Ta₃Pb (space group I4̄2m), -4.5% equibiaxial strain in (110) | HSE06 | cell volume per atom 19.3 Å3/atom
CsRbNiF₅ (space group Imm2) | HSE06 | cell volume per atom 21.0 Å3/atom
Na₂ScPSe₂S₂ (space group P2/m) | PET-MAD-S 1.6 (machine-learned potential) | cell volume per atom 21.1 Å3/atom
PbS (space group I4/mmm) | PET-OMAD-S (machine-learned potential) | cell volume per atom 25.7 Å3/atom [expt.: PbS (Fm-3m): volume = 26.06 Å³/atom (250 K, diffraction)]
Pb₂ZrTaO₆ (space group Fm3̄m) | HSEsol+SOC | cell volume per atom 13.5 Å3/atom
C₂ClNO (space group P1̄) | rev-vdW-DF2 | cell volume per atom 17.2 Å3/atom
CdHg4SeTe4 (space group Imm2), -1% biaxial strain in the (001) plane | Stillinger-Weber (force field) | cell volume per atom 32.2 Å3/atom
Fe₇Co₅PdNi (space group P4mm) | PBEsol | cell volume per atom 11.3 Å3/atom
CS₂ (space group Cmce), -1.6% equibiaxial strain in (001) | HSE06+D3 | cell volume per atom 29.4 Å3/atom
Zr₆MnSn₂ (space group P6̄2m), 8 GPa | HSE06 | cell volume per atom 20.1 Å3/atom
Mg₄Hg₂STe₅ (space group P3m1), 2 GPa | HSE06 | cell volume per atom 24.7 Å3/atom
Hg₃S₂Se (space group P6₃mc), +1% equibiaxial strain in (0001) | LDA | cell volume per atom 26.2 Å3/atom